First-principles data

anatase (titanium dioxide), +3% shear deformation between [100] and [001] / PBEsol (remark: without LO-TO splitting) / ω_max(Γ): 620 cm^-1; vs experimental value: unstrained TiO2 (anatase, I41/amd): highest zone-centre phonon = 639 cm⁻¹ (powder, Raman)
Mg6LaTi (P4/mmm, no. 123) / r2SCAN (remark: not the ground state) / D_calc: 2.904 g/cm^3 / average nearest-neighbor distance ⟨dNN⟩: 3.080 Å / lattice parameter a: 5.122 Å / lattice constant c: 7.249 Å / ⟨dNN⟩ (Ti site, 8-fold coordination): 3.018 Å
ScGa2 (Cmcm) / LDA / density of states within about 0.2 eV of the Fermi energy: 0.503 states/eV per atom
Ti2O (Cmcm) / PBEsol / room-temperature resistivity: 30.2 μΩ-cm
Ti3SiC (Pm-3m, no. 221) / rSCAN / calculated band gap: 0.00 eV
KMnSe2 (I-4m2, no. 119) / PET-OMat-S (machine-learned potential) (remark: without LO-TO splitting) / ω_max(Γ): 245 cm^-1
SrCaPt2Ga (Imm2, no. 44), -0.5% biaxial strain parallel to (010) / r2SCAN (remark: without LO-TO splitting) / ω_max(Γ): 216 cm^-1
Fe2CoB2 (P2/m) / LDA / density of states within about 0.4 eV of the Fermi energy: 1.032 states/eV per atom / spin polarization ratio near the Fermi energy: -48.65 % / max. atomic spin moment ms: 1.565 μB